Relaxed structures from a DFT study of interstitial Fe in HfO2 (P21/c)

They can include metastable forms and reference structures, such as a clean host or a free molecule. Learned potentials proposed many of the starting structures, and made any amorphous part.

A periodic cell (FeHf24O48, charge +4, atomic moments summing to 3.8 μB), relaxed in r2SCAN with forces of up to 0.20 eV/Å left:
73
Lattice="5.9776 -5.1817 -5.2301 5.9776 5.1817 -5.2301 3.3847 0 10.4407" pbc="T T T"
O 8.445 0.889 -7.005
Hf 10.1 -0.234 -6.695
O 8.984 -1.781 -6.013
O 10.849 1.233 -5.308
O 6.238 -1.235 -5.161
O 11.329 -1.296 -5.113
O 6.319 4.017 -5.118
O 8.05 -3.626 -4.455
O 8.103 1.781 -4.455
Hf 9.848 -2.356 -4.118
Hf 9.883 2.683 -4.128
Hf 6.986 0.234 -3.774
Hf 12.032 0.182 -3.695
Hf 6.545 -4.953 -3.505
O 8.642 -0.889 -3.463
O 5.367 1.333 -2.769
O 10.445 1.301 -2.718
O 5.173 -3.793 -2.639
O 5.936 -1.39 -2.6
O 10.938 -1.352 -2.503
O 5.741 3.847 -2.469
O 7.592 -4.349 -1.846
O 7.612 0.829 -1.832
O 12.753 0.871 -1.817
Hf 4.564 -0.231 -1.735
O 2.508 0.782 -1.628
Hf 9.352 -0.23 -1.521
Hf 14.451 -0.198 -1.549
Hf 6.501 2.382 -1.093
Hf 6.491 -2.821 -1.047
O 8.184 3.454 -0.901
O 8.202 -1.757 -0.821
O 3.058 -1.555 -0.782
O 4.788 1.162 -0.12
O 9.976 1.254 -0.132
O 5.406 -1.304 0.048
Fe 2.568 0.001 -0.003
O 10.495 -1.256 0.104
O 7.216 -3.486 0.799
O 7.145 1.737 0.772
O 12.27 1.754 0.793
Hf 8.918 -2.368 1.074
Hf 8.904 2.79 1.055
Hf 6.021 0.196 1.522
Hf 11.12 0.229 1.494
O 2.624 -0.782 1.62
O 7.719 -0.872 1.788
O 12.859 -0.831 1.805
O 7.767 4.307 1.798
O 9.63 -3.842 2.516
O 4.417 1.33 2.494
O 9.533 1.351 2.475
O 4.864 -1.341 2.686
O 10.026 -1.302 2.69
O 10.076 3.851 2.708
O 6.727 0.874 3.403
Hf 3.393 -0.164 3.712
Hf 8.439 -0.183 3.666
Hf 5.576 -2.815 4.128
Hf 10.589 -2.684 4.099
Hf 5.59 2.39 4.147
Hf 10.623 2.355 4.091
O 7.278 -1.697 4.403
O 7.348 3.444 4.429
O 4.027 1.244 5.112
O 9.142 1.294 5.085
O 9.088 -3.88 5.154
O 4.49 -1.245 5.32
O 6.31 1.725 6.102
Hf 8.004 -2.363 6.248
Hf 7.993 2.798 6.295
Hf 5.123 0.162 6.721
O 6.902 -0.835 7.048

A periodic cell (FeHf24O48, charge +1, atomic moments summing to 2.9 μB), relaxed in r2SCAN with forces of up to 0.12 eV/Å left:
73
Lattice="5.9776 -5.1817 -5.2301 5.9776 5.1817 -5.2301 3.3847 0 10.4407" pbc="T T T"
O 8.544 0.858 -6.996
Hf 10.346 -0.246 -6.938
Hf 7.309 -2.812 -6.315
Hf 7.298 2.389 -6.323
O 9.032 -1.664 -6.01
O 10.799 1.237 -5.359
O 11.387 -1.286 -5.164
O 6.239 3.92 -5.153
O 6.187 -1.282 -5.097
Fe 8.96 0.152 -4.949
O 8.085 -3.469 -4.446
O 7.996 1.807 -4.327
Hf 9.834 -2.464 -4.147
Hf 11.996 0.185 -3.716
Hf 6.748 0.184 -3.645
O 8.55 -0.96 -3.402
O 5.347 -3.866 -2.77
O 10.384 1.302 -2.755
O 5.253 1.33 -2.708
O 5.88 3.786 -2.578
O 5.766 -1.353 -2.485
O 10.898 -1.357 -2.526
O 7.609 -4.344 -1.81
O 7.597 0.805 -1.797
O 12.716 0.844 -1.829
O 2.502 0.874 -1.808
Hf 14.452 -0.222 -1.558
Hf 4.198 -0.229 -1.514
Hf 9.341 -0.24 -1.508
Hf 6.46 -2.818 -1.089
Hf 6.474 2.349 -1.093
O 8.169 -1.757 -0.819
O 3.045 -1.735 -0.791
O 8.197 3.414 -0.837
O 4.879 1.239 -0.108
O 9.986 1.225 -0.12
O 5.377 -1.261 0.112
O 10.476 -1.274 0.109
O 7.161 -3.468 0.793
O 7.199 1.706 0.802
O 12.291 1.692 0.8
Hf 8.907 -2.405 1.078
Hf 3.821 -2.324 1.109
Hf 8.919 2.791 1.077
Hf 0.947 0.207 1.48
Hf 6.046 0.193 1.528
Hf 11.118 0.187 1.522
O 12.86 -0.9 1.749
O 7.753 -0.891 1.8
O 2.669 -0.821 1.788
O 7.742 4.305 1.777
O 9.553 -3.86 2.477
O 4.47 1.302 2.506
O 9.585 1.317 2.5
O 4.944 -1.36 2.729
O 10.063 -1.345 2.727
O 10.048 3.833 2.708
O 6.773 0.848 3.413
Hf 3.365 -0.227 3.708
Hf 8.476 -0.243 3.696
Hf 5.575 -2.833 4.133
Hf 5.593 2.351 4.13
O 7.289 -1.751 4.404
O 7.309 3.436 4.381
O 9.141 -3.935 5.08
O 4.009 1.242 5.103
O 9.12 1.242 5.106
O 4.506 -1.274 5.337
O 6.329 1.702 6.007
Hf 8.016 -2.396 6.289
Hf 8.06 2.774 6.253
Hf 5.151 0.205 6.736
O 6.863 -0.883 7.027

A periodic cell (FeHf24O48, charge +1, atomic moments summing to 2.9 μB), relaxed in r2SCAN with forces of up to 0.19 eV/Å left:
73
Lattice="5.9776 -5.1817 -5.2301 5.9776 5.1817 -5.2301 3.3847 0 10.4407" pbc="T T T"
O 8.481 0.902 -7.053
Hf 10.173 -0.209 -6.758
Hf 7.298 -2.79 -6.335
Hf 7.304 2.388 -6.319
O 9.01 -1.707 -6.023
O 10.848 1.264 -5.351
O 6.229 -1.25 -5.154
O 11.343 -1.235 -5.124
O 6.184 3.916 -5.105
O 8.074 1.707 -4.459
O 7.993 -3.383 -4.348
Hf 9.809 2.723 -4.154
Hf 9.784 -2.287 -4.134
Hf 6.901 0.219 -3.752
Hf 6.765 -4.989 -3.661
Hf 12.018 0.21 -3.71
O 8.62 -0.817 -3.435
O 5.331 1.324 -2.779
O 5.259 -3.848 -2.726
O 10.436 1.307 -2.732
O 5.855 -1.379 -2.573
O 10.91 -1.352 -2.508
O 5.757 3.839 -2.493
O 7.596 -4.351 -1.806
O 2.55 0.878 -1.781
O 7.606 0.864 -1.821
O 12.741 0.864 -1.825
Hf 4.328 -0.235 -1.704
Hf 9.333 -0.21 -1.527
Hf 14.445 -0.226 -1.541
Hf 6.465 -2.822 -1.104
Hf 6.453 2.379 -1.099
O 8.174 -1.738 -0.832
O 3.021 -1.631 -0.764
O 8.155 3.449 -0.806
O 4.842 1.273 -0.156
O 9.979 1.259 -0.132
O 5.366 -1.252 0.068
O 10.473 -1.257 0.099
Fe 3.189 0.197 0.452
O 7.186 -3.457 0.794
O 7.163 1.728 0.79
O 12.302 1.711 0.767
Hf 8.911 -2.377 1.069
Hf 8.902 2.795 1.077
Hf 6.028 0.202 1.508
Hf 11.121 0.222 1.502
O 7.736 -0.867 1.778
O 12.829 -0.873 1.793
O 7.741 4.307 1.798
O 2.536 -0.983 1.862
O 4.377 1.299 2.429
O 9.572 -3.85 2.486
O 9.545 1.334 2.473
O 4.908 -1.35 2.707
O 10.04 -1.335 2.703
O 10.048 3.851 2.72
O 6.722 0.856 3.397
Hf 3.355 -0.237 3.727
Hf 8.471 -0.209 3.673
Hf 5.585 -2.815 4.122
Hf 5.572 2.367 4.129
O 7.303 -1.732 4.377
O 7.28 3.448 4.4
O 9.122 -3.93 5.091
O 4.001 1.247 5.095
O 9.126 1.263 5.074
O 4.491 -1.259 5.336
O 6.306 1.709 6.021
Hf 8.052 -2.399 6.249
Hf 8.012 2.8 6.287
Hf 5.132 0.205 6.744
O 6.862 -0.897 6.977

A periodic cell (FeHf48O96, charge +1, atomic moments summing to 2.9 μB), relaxed in r2SCAN with forces of up to 0.14 eV/Å left:
145
Lattice="-4.249 10.3634 -5.2171 -4.249 -10.3634 -5.2171 -6.8419 0 10.4537" pbc="T T T"
Hf -7.6 0.219 -8.914
O -8.684 -1.337 -7.733
O -6.843 -4.323 -7.034
O -6.865 0.869 -7.02
Hf -10.231 -0.182 -6.776
Hf -7.989 -2.808 -6.345
Hf -8.034 2.382 -6.302
O -6.292 -1.732 -6.038
O -6.318 3.458 -6.021
O -4.487 -9.108 -5.336
O -4.488 -3.93 -5.338
O -9.605 1.274 -5.334
O -4.497 1.255 -5.333
O -4.542 6.414 -5.319
O -9.051 -1.206 -5.163
O -7.297 -3.45 -4.419
O -7.29 1.737 -4.409
O -7.317 6.911 -4.398
Hf -10.563 -2.359 -4.301
Hf -5.577 -7.554 -4.141
Hf -5.571 -2.376 -4.133
Hf -5.569 2.813 -4.13
Hf -5.601 7.987 -4.121
Hf -8.456 -4.968 -3.697
Hf -3.36 -4.966 -3.694
Hf -8.444 0.234 -3.698
Hf -3.364 0.213 -3.693
Hf -8.476 5.4 -3.683
Hf -3.348 5.39 -3.701
O -6.753 -6.045 -3.418
O -11.875 -0.942 -3.369
O -6.741 -0.862 -3.419
O -6.754 4.318 -3.41
O -4.92 -9.025 -2.731
O -10.075 -3.858 -2.741
O -4.932 -3.848 -2.724
O -10.033 1.339 -2.719
O -4.931 1.339 -2.722
O -4.914 6.516 -2.731
O -4.449 -6.516 -2.491
O -9.536 -1.331 -2.524
O -4.444 -1.337 -2.487
O -9.555 3.85 -2.48
O -4.434 3.85 -2.497
O -7.743 -4.312 -1.81
O -2.623 -4.319 -1.801
O -12.812 0.888 -1.808
O -7.723 0.877 -1.802
O -2.625 0.872 -1.803
O -7.724 6.058 -1.783
Hf -6.012 -5.397 -1.521
Hf -6.005 -0.214 -1.521
Hf -11.075 -0.135 -1.513
Hf -6.002 4.965 -1.536
Hf -8.893 -2.798 -1.086
Hf -3.795 -2.812 -1.084
Hf -8.88 2.389 -1.073
Hf -3.789 2.378 -1.085
Hf -8.906 7.559 -1.068
O -7.19 -6.898 -0.794
O -7.19 -1.716 -0.8
O -2.076 -1.734 -0.809
O -7.177 3.469 -0.794
O -2.066 3.459 -0.812
O -7.173 8.665 -0.839
O -12.36 -1.63 -0.749
O -5.321 6.448 -0.152
O -10.513 -3.914 -0.147
O -5.372 -3.926 -0.111
O -10.453 1.282 -0.099
O -5.358 1.26 -0.112
O -10.446 6.435 -0.09
O -9.981 -6.448 0.131
O -4.874 -6.43 0.122
O -4.883 -1.256 0.123
O -10.005 -1.245 0.115
O -9.979 3.93 0.132
O -4.872 3.936 0.118
O -8.137 -8.676 0.807
O -8.179 -3.457 0.802
O -13.294 -3.436 0.83
O -13.261 1.714 0.814
O -8.149 1.718 0.815
O -3.048 1.728 0.805
O -8.109 6.899 0.863
Hf -6.44 -7.549 1.085
Hf -11.557 -2.367 1.129
Hf -6.444 -2.377 1.094
Hf -11.556 2.811 1.103
Hf -6.432 2.801 1.092
Hf -9.331 -4.967 1.536
Hf -9.324 0.216 1.54
Hf -4.224 0.219 1.521
Hf -9.344 5.372 1.539
O -7.618 -6.052 1.814
O -12.731 -0.868 1.827
O -7.616 -0.877 1.816
O -2.5 -0.852 1.789
O -12.734 4.307 1.821
O -7.617 4.297 1.831
O -10.898 -3.848 2.498
O -5.792 -3.844 2.51
O -10.899 1.33 2.505
O -5.79 1.323 2.504
O -10.906 6.513 2.517
O -10.41 -6.521 2.738
O -10.417 -1.339 2.738
O -5.301 -1.343 2.74
O -10.417 3.84 2.735
O -5.29 3.823 2.73
Fe -7.576 7.575 2.991
O -8.59 -4.313 3.422
O -8.595 0.853 3.43
O -3.465 0.877 3.404
O -8.645 5.949 3.522
Hf -11.973 -5.409 3.707
Hf -6.874 -5.395 3.707
Hf -11.981 -0.21 3.712
Hf -6.872 -0.223 3.709
Hf -6.853 4.869 3.726
Hf -11.997 4.954 3.707
Hf -9.76 -7.989 4.148
Hf -9.773 2.359 4.15
Hf -4.64 2.35 4.143
Hf -9.762 -2.808 4.153
Hf -9.891 7.566 4.197
O -8.041 -6.901 4.429
O -8.039 -1.73 4.429
O -8.031 3.399 4.426
O -6.21 1.241 5.12
O -10.844 -6.444 5.35
O -10.841 3.918 5.345
O -10.844 -1.257 5.352
O -5.727 -1.27 5.356
O -10.875 9.105 5.356
O -9.02 -3.467 6.04
O -9.028 1.714 6.045
Hf -7.313 -2.372 6.325
Hf -7.307 2.784 6.329
Hf -5.085 0.205 6.761
O -8.492 -0.87 7.036
O -8.468 4.309 7.023
O -6.643 1.326 7.728
O -6.206 -1.325 7.969
Hf -7.761 -0.21 8.931

A periodic cell (FeHf24O48, charge +4, net moment 4 μB), relaxed in HSE06 with forces of up to 0.18 eV/Å left:
73
Lattice="5.9776 -5.1817 -5.2301 5.9776 5.1817 -5.2301 3.3847 0 10.4407" pbc="T T T"
O 8.456 0.922 -7.009
Hf 10.103 -0.229 -6.704
Hf 7.245 2.39 -6.335
O 8.985 -1.764 -5.996
O 10.851 1.23 -5.309
O 6.234 -1.236 -5.17
O 11.334 -1.311 -5.119
O 6.239 3.975 -5.101
O 8.048 -3.588 -4.431
O 8.102 1.807 -4.448
Hf 9.85 -2.327 -4.093
Hf 9.892 2.696 -4.139
Hf 6.988 0.242 -3.787
Hf 12.032 0.184 -3.69
Hf 6.565 -4.985 -3.548
O 8.648 -0.862 -3.463
O 5.362 1.33 -2.76
O 5.189 -3.815 -2.658
O 10.442 1.31 -2.716
O 5.956 -1.417 -2.631
O 10.933 -1.338 -2.5
O 5.733 3.841 -2.475
O 7.583 -4.384 -1.842
Hf 4.58 -0.274 -1.777
O 7.592 0.812 -1.829
O 12.753 0.874 -1.825
O 2.52 0.802 -1.603
Hf 9.348 -0.225 -1.513
Hf 14.444 -0.208 -1.541
Hf 6.505 -2.842 -1.057
Hf 6.513 2.396 -1.108
O 8.193 3.43 -0.926
O 8.215 -1.778 -0.836
O 3.051 -1.466 -0.737
O 4.653 1.075 -0.07
O 9.967 1.255 -0.125
O 5.433 -1.319 0.034
Fe 2.764 0.146 0.043
O 10.489 -1.256 0.107
O 7.216 -3.49 0.797
O 7.098 1.737 0.756
O 12.277 1.737 0.773
Hf 8.92 -2.375 1.075
Hf 8.892 2.78 1.057
Hf 6.023 0.175 1.538
Hf 11.113 0.232 1.499
O 2.641 -0.73 1.6
O 7.729 -0.868 1.783
O 12.84 -0.843 1.815
O 7.763 4.3 1.792
O 9.633 -3.838 2.516
O 4.422 1.342 2.514
O 9.531 1.36 2.48
O 4.862 -1.339 2.68
O 10.027 -1.298 2.69
O 10.065 3.859 2.717
O 6.726 0.867 3.402
Hf 3.39 -0.156 3.713
Hf 8.446 -0.178 3.668
Hf 5.571 -2.816 4.126
Hf 10.598 -2.682 4.092
Hf 5.578 2.385 4.152
O 7.28 -1.703 4.395
O 7.315 3.444 4.423
O 9.109 -3.896 5.143
O 4.018 1.236 5.124
O 9.153 1.288 5.087
O 4.476 -1.254 5.326
O 6.307 1.702 6.092
Hf 8.012 -2.387 6.228
Hf 7.988 2.801 6.287
Hf 5.115 0.159 6.727
O 6.893 -0.872 7.054

A periodic cell (FeHf24O48, charge +3, net moment 3 μB), relaxed in HSE06 with forces of up to 0.19 eV/Å left:
73
Lattice="5.9776 -5.1817 -5.2301 5.9776 5.1817 -5.2301 3.3847 0 10.4407" pbc="T T T"
O 8.454 0.888 -7.015
Hf 10.12 -0.228 -6.706
Hf 7.256 2.361 -6.34
O 8.996 -1.766 -6.022
O 10.849 1.251 -5.316
O 6.238 -1.253 -5.153
O 11.333 -1.272 -5.115
O 6.25 3.965 -5.107
O 8.064 -3.587 -4.438
O 8.091 1.765 -4.447
Hf 9.831 -2.363 -4.129
Hf 9.86 2.707 -4.138
Hf 6.967 0.227 -3.762
Hf 12.027 0.188 -3.696
Hf 6.598 -4.961 -3.55
O 8.633 -0.889 -3.454
O 5.362 1.333 -2.765
O 5.198 -3.801 -2.657
O 10.441 1.306 -2.726
O 5.912 -1.382 -2.582
O 10.929 -1.35 -2.507
O 5.747 3.848 -2.474
O 7.585 -4.349 -1.832
O 7.613 0.836 -1.829
O 12.746 0.868 -1.814
Hf 4.511 -0.222 -1.688
O 2.519 0.785 -1.632
Hf 9.349 -0.226 -1.526
Hf 14.446 -0.208 -1.542
Hf 6.488 -2.819 -1.055
Hf 6.489 2.381 -1.087
O 8.192 3.455 -0.886
O 8.197 -1.752 -0.82
O 3.045 -1.596 -0.8
O 4.859 1.215 -0.131
O 9.985 1.256 -0.132
Fe 2.566 0 -0.004
O 5.395 -1.279 0.054
O 10.486 -1.257 0.104
O 7.203 -3.473 0.805
O 7.174 1.738 0.785
O 12.275 1.751 0.792
Hf 8.916 -2.374 1.077
Hf 8.912 2.796 1.057
Hf 6.026 0.207 1.514
Hf 11.122 0.225 1.498
O 2.613 -0.786 1.623
O 7.725 -0.869 1.786
O 12.858 -0.837 1.801
O 7.766 4.312 1.797
O 9.622 -3.836 2.515
O 4.428 1.327 2.487
O 9.542 1.349 2.479
O 4.872 -1.347 2.687
O 10.03 -1.308 2.698
O 10.065 3.854 2.715
O 6.728 0.868 3.405
Hf 3.382 -0.174 3.695
Hf 8.444 -0.189 3.668
Hf 5.578 -2.81 4.125
Hf 10.612 -2.709 4.111
Hf 5.581 2.384 4.145
O 7.291 -1.71 4.397
O 7.319 3.442 4.417
O 9.099 -3.904 5.149
O 4.014 1.238 5.109
O 9.139 1.27 5.087
O 4.502 -1.239 5.323
O 6.302 1.725 6.087
Hf 8.006 -2.364 6.257
Hf 8.004 2.8 6.29
Hf 5.134 0.172 6.737
O 6.908 -0.834 7.035

A periodic cell (FeHf24O48, charge +2, net moment 2 μB), relaxed in HSE06 with forces of up to 0.16 eV/Å left:
73
Lattice="5.9776 -5.1817 -5.2301 5.9776 5.1817 -5.2301 3.3847 0 10.4407" pbc="T T T"
O 8.46 0.884 -7.025
Hf 10.139 -0.218 -6.713
Hf 7.252 -2.75 -6.327
Hf 7.268 2.359 -6.331
O 9 -1.744 -6.021
O 10.844 1.261 -5.318
O 6.242 -1.263 -5.151
O 11.337 -1.259 -5.113
O 6.215 3.932 -5.095
O 8.068 -3.557 -4.433
O 8.086 1.744 -4.447
Hf 9.817 -2.359 -4.138
Hf 9.835 2.749 -4.142
Hf 6.948 0.215 -3.757
Hf 12.018 0.201 -3.697
Hf 6.658 -4.975 -3.57
O 8.627 -0.884 -3.445
O 5.361 1.333 -2.768
O 5.218 -3.81 -2.667
O 10.434 1.322 -2.729
O 5.89 -1.373 -2.571
O 10.924 -1.348 -2.508
O 5.748 3.848 -2.471
O 7.586 -4.34 -1.807
O 7.617 0.843 -1.827
O 12.738 0.865 -1.811
Hf 4.45 -0.208 -1.669
O 2.562 0.834 -1.708
Hf 9.349 -0.224 -1.529
Hf 14.444 -0.211 -1.535
Hf 6.47 -2.808 -1.062
Hf 6.488 2.383 -1.091
O 8.194 3.456 -0.86
O 8.192 -1.746 -0.82
O 3.041 -1.626 -0.804
O 4.893 1.248 -0.142
O 9.987 1.256 -0.13
Fe 2.567 0 -0.004
O 5.394 -1.266 0.061
O 10.484 -1.258 0.102
O 7.194 -3.462 0.81
O 7.186 1.738 0.791
O 12.282 1.743 0.791
Hf 8.915 -2.378 1.075
Hf 8.915 2.803 1.066
Hf 6.028 0.208 1.508
Hf 11.123 0.223 1.5
O 2.57 -0.835 1.7
O 7.734 -0.866 1.782
O 12.852 -0.847 1.8
O 7.76 4.316 1.799
O 9.605 -3.843 2.512
O 4.433 1.326 2.478
O 9.548 1.346 2.48
O 4.889 -1.34 2.69
O 10.037 -1.323 2.701
O 10.062 3.855 2.725
O 6.734 0.864 3.402
Hf 3.372 -0.185 3.687
Hf 8.454 -0.202 3.67
Hf 5.579 -2.807 4.128
Hf 5.579 2.377 4.137
O 7.299 -1.72 4.392
O 7.307 3.443 4.411
O 9.1 -3.917 5.14
O 4.009 1.241 5.104
O 9.135 1.258 5.085
O 4.507 -1.243 5.328
O 6.301 1.722 6.061
Hf 8.025 -2.375 6.264
Hf 8.005 2.799 6.292
Hf 5.144 0.184 6.745
O 6.906 -0.846 7.011

A periodic cell (FeHf24O48, net moment 2 μB), relaxed in HSE06 with forces of up to 0.23 eV/Å left:
73
Lattice="5.9776 -5.1817 -5.2301 5.9776 5.1817 -5.2301 3.3847 0 10.4407" pbc="T T T"
O 8.473 0.887 -7.051
Hf 10.184 -0.2 -6.754
Hf 7.298 -2.794 -6.332
Hf 7.311 2.388 -6.309
O 9.018 -1.715 -6.032
O 10.862 1.256 -5.356
O 6.226 -1.239 -5.169
O 11.345 -1.236 -5.128
O 6.17 3.914 -5.109
O 8.075 1.737 -4.46
O 7.955 -3.333 -4.318
Hf 9.769 -2.28 -4.138
Hf 6.9 0.242 -3.756
Hf 12.003 0.232 -3.72
O 8.634 -0.78 -3.451
O 5.325 1.326 -2.77
O 5.257 -3.844 -2.726
O 10.447 1.343 -2.735
O 5.859 -1.371 -2.602
O 10.908 -1.337 -2.515
O 5.741 3.831 -2.49
O 7.599 -4.386 -1.804
O 2.546 0.873 -1.775
O 7.607 0.866 -1.825
O 12.746 0.874 -1.831
Hf 4.33 -0.252 -1.639
Hf 9.339 -0.194 -1.539
Hf 14.441 -0.228 -1.545
Hf 6.476 -2.824 -1.134
Hf 6.441 2.365 -1.086
O 8.223 -1.767 -0.874
O 3.038 -1.654 -0.795
O 8.149 3.436 -0.791
O 4.836 1.261 -0.149
O 9.979 1.256 -0.124
O 5.532 -1.333 -0.006
O 10.481 -1.256 0.097
Fe 3.219 0.282 0.598
O 7.215 -3.484 0.771
O 7.144 1.711 0.793
O 12.307 1.707 0.773
Hf 3.865 -2.336 1.037
Hf 8.907 -2.376 1.055
Hf 8.873 2.781 1.088
Hf 5.944 0.159 1.478
Hf 11.12 0.218 1.504
Hf 0.806 0.177 1.567
O 7.722 -0.889 1.774
O 12.827 -0.873 1.791
O 7.728 4.303 1.802
O 2.483 -1.013 1.888
O 4.356 1.321 2.44
O 9.572 -3.85 2.481
O 9.545 1.329 2.479
O 4.928 -1.343 2.74
O 10.038 -1.34 2.702
O 10.04 3.848 2.724
O 6.71 0.858 3.377
Hf 3.346 -0.251 3.724
Hf 8.448 -0.208 3.653
Hf 5.579 -2.819 4.131
Hf 5.565 2.361 4.116
O 7.294 -1.723 4.391
O 7.271 3.451 4.401
O 9.118 -3.929 5.08
O 4.014 1.23 5.096
O 9.119 1.265 5.072
O 4.476 -1.272 5.35
O 6.305 1.701 6.013
Hf 8.061 -2.386 6.256
Hf 8.007 2.795 6.29
Hf 5.14 0.197 6.755
O 6.863 -0.899 7

A periodic cell (FeHf24O48, charge -1, net moment 1 μB), relaxed in HSE06 with forces of up to 0.20 eV/Å left:
73
Lattice="5.9776 -5.1817 -5.2301 5.9776 5.1817 -5.2301 3.3847 0 10.4407" pbc="T T T"
O 8.468 0.826 -7.007
Hf 10.223 -0.27 -6.747
Hf 7.314 -2.846 -6.327
Hf 7.301 2.368 -6.327
O 9.1 -1.9 -6.194
O 10.814 1.27 -5.347
O 11.563 -1.357 -5.222
O 6.227 3.926 -5.155
O 6.211 -1.282 -5.13
O 8.046 -3.459 -4.46
Hf 9.827 -2.303 -4.251
Fe 9.343 0.376 -4.346
O 7.946 1.844 -4.342
Hf 11.932 0.147 -3.729
Hf 6.816 0.184 -3.687
O 8.453 -1.035 -3.363
O 5.31 -3.86 -2.733
O 5.266 1.321 -2.732
O 10.399 1.364 -2.725
O 5.828 3.815 -2.57
O 5.76 -1.357 -2.498
O 10.934 -1.356 -2.471
O 7.615 -4.321 -1.82
O 2.462 0.783 -1.809
O 7.614 0.795 -1.821
O 12.719 0.845 -1.829
Hf 14.435 -0.238 -1.571
Hf 9.337 -0.26 -1.547
Hf 4.22 -0.22 -1.531
Hf 6.437 -2.831 -1.078
Hf 6.477 2.352 -1.145
O 8.24 3.4 -0.881
O 3.063 -1.751 -0.819
O 8.152 -1.749 -0.794
O 4.904 1.231 -0.136
O 10.001 1.212 -0.127
O 10.461 -1.29 0.11
O 5.378 -1.246 0.102
O 7.166 -3.489 0.789
O 7.229 1.677 0.761
O 12.286 1.711 0.797
Hf 8.915 2.781 1.05
Hf 8.878 -2.404 1.079
Hf 3.799 -2.296 1.091
Hf 0.898 0.23 1.504
Hf 6.019 0.234 1.508
Hf 11.125 0.182 1.517
O 7.725 -0.894 1.803
O 12.847 -0.878 1.765
O 2.64 -0.798 1.78
O 7.733 4.258 1.788
O 9.549 -3.875 2.476
O 9.56 1.313 2.477
O 4.472 1.352 2.481
O 10.04 -1.359 2.711
O 4.941 -1.319 2.718
O 10.049 3.815 2.698
O 6.773 0.863 3.402
Hf 3.366 -0.202 3.678
Hf 8.477 -0.241 3.681
Hf 5.579 -2.828 4.124
Hf 5.578 2.349 4.13
O 7.293 -1.745 4.401
O 7.299 3.439 4.404
O 9.098 -3.946 5.087
O 4.007 1.237 5.101
O 9.113 1.237 5.078
O 4.513 -1.273 5.323
O 6.321 1.704 6.028
Hf 8.035 -2.402 6.295
Hf 8.049 2.806 6.286
Hf 5.151 0.189 6.731
O 6.873 -0.881 7

A periodic cell (FeHf24O48, charge -2), relaxed in HSE06 with forces of up to 0.13 eV/Å left:
73
Lattice="5.9776 -5.1817 -5.2301 5.9776 5.1817 -5.2301 3.3847 0 10.4407" pbc="T T T"
O 8.48 0.925 -7.136
Hf 10.105 -0.259 -6.685
Hf 7.315 -2.863 -6.331
O 9.146 -2.012 -6.281
Hf 7.311 2.371 -6.322
O 10.778 1.281 -5.308
O 11.584 -1.362 -5.218
O 6.205 -1.308 -5.141
O 6.226 3.925 -5.144
O 8.025 -3.444 -4.459
Hf 9.823 -2.263 -4.281
Fe 9.346 0.344 -4.289
O 7.989 1.857 -4.345
Hf 11.898 0.133 -3.722
Hf 6.894 0.165 -3.735
O 8.469 -1.058 -3.298
O 5.305 -3.853 -2.713
O 5.283 1.316 -2.749
O 10.409 1.397 -2.686
O 5.815 3.826 -2.564
O 5.766 -1.361 -2.501
O 10.965 -1.356 -2.446
O 7.614 -4.314 -1.812
O 2.447 0.741 -1.803
O 7.623 0.801 -1.821
O 12.727 0.848 -1.831
Hf 14.424 -0.248 -1.57
Hf 9.343 -0.261 -1.542
Hf 4.24 -0.217 -1.543
Hf 6.468 2.356 -1.166
Hf 6.423 -2.831 -1.073
O 8.246 3.399 -0.892
O 3.075 -1.742 -0.812
O 8.138 -1.747 -0.78
O 4.915 1.224 -0.145
O 10.002 1.219 -0.119
O 10.45 -1.301 0.107
O 5.385 -1.246 0.104
O 7.153 -3.494 0.79
O 7.232 1.677 0.754
O 12.304 1.704 0.757
Hf 8.907 2.781 1.048
Hf 8.864 -2.402 1.078
Hf 3.808 -2.284 1.105
Hf 0.877 0.234 1.519
Hf 6.014 0.247 1.505
Hf 11.119 0.196 1.487
O 7.719 -0.893 1.807
O 12.819 -0.886 1.756
O 2.636 -0.782 1.78
O 7.733 4.252 1.79
O 9.546 -3.876 2.477
O 9.539 1.309 2.469
O 4.476 1.361 2.485
O 10.042 -1.355 2.712
O 4.944 -1.298 2.719
O 10.045 3.808 2.7
O 6.776 0.868 3.401
Hf 3.364 -0.195 3.675
Hf 8.486 -0.235 3.68
Hf 5.585 -2.822 4.124
Hf 5.576 2.348 4.136
O 7.294 -1.733 4.393
O 7.301 3.431 4.414
O 9.088 -3.957 5.092
O 4.002 1.233 5.107
O 9.136 1.237 5.069
O 4.513 -1.272 5.326
O 6.322 1.692 6.035
Hf 8.044 -2.403 6.299
Hf 8.049 2.813 6.311
Hf 5.151 0.183 6.737
O 6.869 -0.894 6.997
